{"formula": "GaBN2", "sg": "P-4m2", "case": "-1% uniaxial strain along [110]", "xc": "SCAN+rVV10", "remark": "doubtful: the result may have an error that comes from the set-up or the analysis", "hole mass (harmonic mean over directions) [m_e]": 0.576}
{"formula": "Ga4Al3P6As", "sg": "R3m", "case": "+1% biaxial strain in the (10-10) plane, other dimensions held", "xc": "HSE06", "calculated band gap [eV]": 2.04}
{"formula": "YAl3N4", "sg": "R3m", "xc": "r²SCAN", "remark": "doubtful: the cell is unstable against strain in DFT", "elastic constant C11 [GPa]": 259.6, "elastic constant C12 [GPa]": 144.7, "elastic constant C13 [GPa]": 78.68, "elastic constant C33 [GPa]": 413.1, "elastic constant C44 [GPa]": -233.0}
{"formula": "Na6AsPS8", "sg": "Pm", "case": "+1% uniaxial strain along [001]", "xc": "SG4", "remark": "doubtful", "mean electron mass [electron masses]": 1.89}
{"formula": "Ta4ReWTiMn", "sg": "Pmm2", "xc": "PET-OMat-S (machine-learned potential)", "lowest optical phonon at the zone centre (negative if imaginary) [cm⁻¹]": 56.74}
{"formula": "Zr3Ir2Cu", "sg": "P4/mmm", "xc": "WC", "density of states within about 0.2 eV of the Fermi level [states/eV per atom]": 0.704}
{"formula": "HfGeO4", "sg": "Cmmm", "xc": "r²SCAN", "calculated band gap [eV]": 2.26}
{"formula": "full-Heusler Co2MnGa", "xc": "PBEsol+DMFT", "largest lasting moment of a d shell in the paramagnet [μB]": 3.298, "largest instantaneous moment of a d shell [μB]": 3.509}
{"formula": "Ta3Ti2W3", "sg": "Immm", "case": "-0.8% uniaxial strain along [001]", "xc": "OFR2", "density of states within about 0.2 eV of the Fermi level [states/eV per atom]": 1.071}
{"formula": "Sr3Bi2S4Te2", "sg": "R-3m", "xc": "HSE06+D3(BJ)", "remark": "without LO-TO splitting", "top optical phonon [cm⁻¹]": 285}
{"formula": "N", "sg": "Pa-3", "xc": "rev-vdW-DF2", "remark": "doubtful: two programs disagree under rev-vdW-DF2", "volume [Å³ per atom]": 20.8}
{"formula": "Cs3MoO3H3", "sg": "R3", "case": "-1% uniaxial strain along [1-100]", "xc": "GGA-PBEsol", "calculated band gap [eV]": 2.86}
{"formula": "Sc3Hf2TiIr6", "sg": "Cmmm", "xc": "r²SCAN", "density [g/cm³]": 14.06, "mean distance to the nearest neighbour [Å]": 2.757, "lattice constant a [Å]": 4.370, "lattice constant b [Å]": 13.11, "lattice constant c [Å]": 6.979, "mean distance from the Ti site to its 14 nearest neighbours [Å]": 2.944}
{"formula": "CoPt2Ni3Si6", "sg": "P4mm", "case": "+1% uniaxial strain along [110]", "xc": "LDA", "density of states within about 0.4 eV of the Fermi level [states/eV per atom]": 0.294}
{"formula": "wurtzite-derived Mg2PN3", "case": "+2.4% uniaxial strain along [010]", "xc": "r²SCAN", "volume [Å³ per atom]": 10.8, "observed": "unstrained Mg2PN3 (Cmc21): volume 10.87 Å³/atom (diffraction)"}
{"formula": "Ti4Mn2Rh4Au2Al3Ga", "sg": "Fmm2", "case": "-1.5% uniaxial strain along [010]", "xc": "HSEsol", "density of states within about 0.4 eV of the Fermi level [states/eV per atom]": 0.267}
{"formula": "Mg3SnSSe3", "sg": "Cm", "xc": "MACE-MPA-0 (machine-learned potential)", "volume [Å³ per atom]": 22.1}
{"formula": "Ba7Bi3N2", "sg": "I4/mmm", "xc": "PET-MAD-S 1.6 (machine-learned potential)", "volume [Å³ per atom]": 36.2}
{"formula": "Zn2Hg2STe3", "sg": "P3m1", "xc": "r²SCAN", "density [g/cm³]": 6.649, "mean distance to the nearest neighbour [Å]": 2.604, "lattice constant a [Å]": 4.360, "lattice constant c [Å]": 14.36, "mean distance from the Zn site to its 4 nearest neighbours [Å]": 2.623}
{"formula": "ZnGaAlSe2TeS", "sg": "P1", "xc": "PET-OMAD-S+D3(BJ) (machine-learned potential)", "lowest optical phonon at the zone centre (negative if imaginary) [cm⁻¹]": -50.75}
{"formula": "ZrPt5Co2", "sg": "I4/mmm", "case": "spins alternating (100) planes", "xc": "HSE06", "volume [Å³ per atom]": 15.2}
{"formula": "GeH3Cl", "sg": "Cmc21", "case": "on the lattice of SiH3Cl", "xc": "r2SCAN+rVV10", "calculated smallest direct gap [eV]": 5.330}
{"formula": "As2O3", "sg": "P2_1/m", "xc": "rev-vdW-DF2", "calculated smallest direct gap [eV]": 3.570, "observed": "As2O3 (monoclinic, P21/c): band gap 4.0 eV"}
{"formula": "C34H20F4O2", "sg": "P-1", "case": "at 4.5 GPa", "xc": "r2SCAN+D3(BJ)", "remark": "without LO-TO splitting", "top optical phonon [cm⁻¹]": 3272}
{"formula": "AlIn2GaP3Sb", "sg": "Pm", "case": "+0.8% biaxial strain in the (001) plane", "xc": "HSE06", "calculated smallest direct gap [eV]": 1.096, "energy relative to the unstrained cell [meV/atom]": 1.499, "mean in-plane stress, positive in tension [GPa]": 1.186}
{"formula": "LiZnCdGaSe4", "sg": "I-4", "case": "+2.25% biaxial strain in the (110) plane", "xc": "r²SCAN", "mean electron mass [electron masses]": 0.17}
{"formula": "Ba2GeO2S2", "sg": "P2_1/m", "xc": "r²SCAN", "mean electron mass [electron masses]": 0.60}
{"formula": "CoAlNO", "sg": "Pmc2_1", "xc": "TASK", "remark": "not the ground state", "largest spin moment on one atom [μB]": 2.622}
{"formula": "Hf4ZrSe5Te5", "sg": "P3m1", "xc": "PET-MAD-S 1.6 (machine-learned potential)", "remark": "doubtful: it includes the strain energy of another functional's geometry", "energy of formation [eV per atom]": -1.28}
{"formula": "Sc2SbTe", "sg": "Pmmn", "xc": "r2SCAN+D3(BJ)-ATM", "volume [Å³ per atom]": 25.6}
{"formula": "ZrSe3", "sg": "Cmcm", "case": "at 4 GPa", "xc": "HSE06+D3(BJ)", "calculated band gap [eV]": 0.46, "observed": "ZrSe3 (P21/m): optical gap 1.1 eV (for indirect transitions, at room temperature, from a Tauc plot of absorption, on a single crystal)"}
{"formula": "LuCoIr4", "sg": "Cmmm", "case": "at 10 GPa", "xc": "PET-OMat-S (machine-learned potential)", "volume [Å³ per atom]": 15.6}